At the MACE-MPA-0 (machine-learned potential) level, the neutral N vacancy in Ti2CN in R-3m, rhombohedral (28-site supercell, all Δμ = 0 relative to the elemental phases) shows a defect formation energy of 2.8 eV.

According to GGA-PBEsol, a neutral native Mo interstitial in cubic MoO3 (32-site supercell) has a max. displacement of host atoms of 0.174 angstrom.

At the GGA-PBEsol level, MoGe2(001) surface in Pnma, orthorhombic (d_slab = 8.5 Å) shows an E_surf of 2.4 J m-2.

According to LDA, HfTi2N2O in I4mm has an electronic DOS in a window of about ±0.4 eV centered on the Fermi energy of 0.447 states/eV per atom.

According to GGA-PBEsol, Al substituting for Co (next to 10 Co and 2 Ru) in RuCo6 in C2/m (8.33% Al) has an electronic DOS in a window of about ±0.4 eV centered on the Fermi energy of 1.383 states/eV per atom, a spin polarisation of the electronic states near the Fermi level of -21.72 %, a total magnetization of the cell of 14.29 μB and a maximum local spin moment of 1.503 μB.

According to GGA-PBEsol, SrCaN(110) surface in P2/m, monoclinic (d_slab = 12.6 Å) has an electronic DOS in a window of about ±0.2 eV centered on the Fermi energy of 0.372 states/eV per atom.

According to rev-vdW-DF2, PdSeS in P21/c, monoclinic has a length of lattice vector a of 5.740 angstrom, a lattice constant b of 7.560 angstrom and a lattice parameter c of 5.652 angstrom.

Experiment gives SiO2 (C2/c) a volume of 12.67 Å³/atom (298 K, diffraction). At the GGA-PBEsol level, moganite (SiO2) in C2/c, monoclinic shows a volume of 13 Å³/atom.

At the revPBE+D3(BJ) level, Hg substituting for B in GaB2Al3N6 in P31m (25% Hg) shows a total magnetization of the cell of 1 μB and a maximum local spin moment of 0.262 μB.

When GaN (P63mc) is measured, the electron affinity is 4.1 eV (n-type). At the PBE0@PBE level, zinc-blende GaN(110) surface (d_slab = 4.8 Å) shows an E_vac − E_CBM of 3.7 eV.

At the r²SCAN level, LiAg2In2 in R-3m, rhombohedral shows a ΔHf of -0.1 eV atom⁻¹.

At the GGA-PBE level, a neutral native As interstitial in ordered InAs0.8Sb0.2 in I-4, tetragonal (30-site supercell, all Δμ = 0 relative to the elemental phases) (remark: doubtful) shows a defect formation energy of 2.2 eV.

At the r²SCAN+SOC level, Sb replacing W (site 2 of 2) in WN in P63/mmc, hexagonal (1 in every 16 substituted) shows an electronic DOS in a window of about ±0.4 eV centered on the Fermi energy of 0.329 states/eV per atom.

According to GGA-PBEsol, an isolated sheet of Al2BN3 has a length of lattice vector a of 5.046 angstrom and a thickness excluding van der Waals radii of 0.000 angstrom.

At the r²SCAN+D3(BJ) level, an isolated sheet of 2H-WSSe (1-layer-thick film) shows a cleaving energy of 0.5 J m-2.

At the GGA-PBE level, As substituting for Sb in La5Sb3 in P63/mcm (1 in 12) shows a ΔE_sub of -0.1 eV.

At the LDA level, the neutral Ga vacancy in zinc-blende GaAs (32-site supercell) (remark: doubtful: the moment doesn't fit the electron count, so bands are partly filled on this k-mesh) shows a calculated HOMO-LUMO gap of 0.000 eV.

Measurements on Sb2Se3 (Pnma) find a smallest direct gap of 1.17 eV (orthorhombic, 298 K). According to LDA, Sb2Se3 in Pnma, orthorhombic has a calculated minimum vertical band gap of 0.746 eV.

According to GGA-PBEsol, OsSbSe(010) surface in P21/c, monoclinic (d_slab = 9.5 Å) has an E_surf of 1.3 J m-2.

As measured, Fe2C (Pnnm) has a = 4.318 Å (nanostructure, quoted experiment, on the paper's own axes). As measured, Fe2C (phase not stated) has a density of 7.16 g/cm³ (X-ray density). At the GGA-PBEsol level, Fe2C in Pnnm, orthorhombic shows a length of lattice vector a of 4.246 angstrom, a lattice constant b of 4.608 angstrom, a lattice parameter c of 2.793 angstrom, a volumetric mass density of 7.519 g/cm³, an average distance from each atom to its closest neighbor of 1.896 angstrom and a shortest interatomic contact of 1.896 angstrom.

Experimentally, bulk Bi2Te2Se (R-3m) has a band gap of 0.29 eV (maximum of Bi2Te3-Bi2Se3 alloy series, near this composition). According to r²SCAN+D3(BJ), an isolated sheet of tetradymite-type Bi2Te2Se in R-3m, rhombohedral (2-layer stack) has a calculated minimum vertical band gap of 0.852 eV.

According to RPBE, a neutral Nb vacancy (next to 3 C and 3 N) in Nb4CN3 in Cm (24-atom cell, from the pure elements) (remark: doubtful: it includes the strain energy of another functional's geometry) has a defect formation energy of 3.8 eV.

According to AM05, ZrPtSi(010) surface in Pnma, orthorhombic (d_slab = 3.9 Å) (remark: doubtful: it includes the strain energy of another functional's geometry) has an E_surf of 2.5 J m-2.

According to GGA-PBEsol, HfMoSi(010) surface in Pnma, orthorhombic (d_slab = 5.2 Å) has an electronic DOS in a window of about ±0.2 eV centered on the Fermi energy of 0.924 states/eV per atom.

At the GGA-PBE level, Sc(111) surface in Fm-3m, cubic (d_slab = 5.4 Å) shows an E_surf of 1.1 J m-2.

According to HSE, a sheet of Sb4S3Te3 (remark: doubtful) has an E_vac − E_CBM of 4.8 eV.

At the LDA level, ordered Zr0.5Hf0.5N(110) surface in P4/mmm, tetragonal (d_slab = 9.1 Å) shows a calculated band gap of 0.0 eV.

At the rev-vdW-DF2 level, the neutral Si vacancy (site 1 of 4) in ordered W0.75Mo0.25Si2 in P2/m, monoclinic (24-site supercell) shows an electronic DOS in a window of about ±0.4 eV centered on the Fermi energy of 0.362 states/eV per atom.

According to PET-OMAD-S (machine-learned potential), ordered In0.25Ga0.75Sb in P-43m, cubic has a ΔHf of -0.1 eV atom⁻¹.

According to r²SCAN, Hf replacing Ti (next to 6 N) in Ti3CN2 in P-3m1, trigonal (1 in every 12 substituted) (remark: doubtful) has a ΔE_sub of 0.0 eV.

At the GGA-PBE level, Hf3N2(11-20) surface in R3m, rhombohedral (d_slab = 6.4 Å) shows an electronic DOS in a window of about ±0.2 eV centered on the Fermi energy of 0.772 states/eV per atom.

According to WC, a neutral Ta-on-W antisite in TaWC in P3m1 (27-atom cell, from the pure elements) (remark: doubtful: it includes the strain energy of another functional's geometry) has a defect formation energy of -0.9 eV.